Compound	Space group	System	observed	Functional	Atomic volume [Å³ per atom]
Ti2S	No. 164	-	Ti2S (Pnnm): volume 14.72 Å³/atom (diffraction)	optB88-vdW	16.2
GeSiC2	R3m	at 10 GPa	-	PBEsol	11.0
In2SSe2	Imm2	-	-	r2SCAN	29.0
LuAl2N3	No. 44	-	-	SevenNet-0+D3(BJ) (machine-learned potential)	12.2
InAu2Sb	No. 166	+0.8% uniaxial strain along [1-100]	-	HSEsol	22.2
ScCuSTe	C2/m	-	-	SevenNet-l3i5+D3(BJ) (machine-learned potential)	20.7
W3TiRh2	No. 42	-	-	PBEsol	15.5
Cd3HgSTe3	No. 156	-0.5% uniaxial strain along [11-20]	-	LDA	30.8
Mg2ScCu	No. 139	-	-	r2SCAN	19.5
La2Ir2GeSi	P4mm	-	-	r2SCAN+SOC	22.2
ZrNi4Au	No. 216	-	-	r2SCAN	13.0
Mg4La2AlInO2	No. 139	-	-	HSE06	20.5
HfZrTiS6	Cm	-	-	PET-OMAD-S+D3(BJ) (machine-learned potential)	19.2
MgRuGa	No. 47	-	-	MACE-MPA-0 (machine-learned potential)	18.7
NaCuC2	No. 123	+1% biaxial strain in the (110) plane	-	r2SCAN	17.3
CsZnAs	No. 194	-	-	PET-OMAD-S (machine-learned potential)	29.8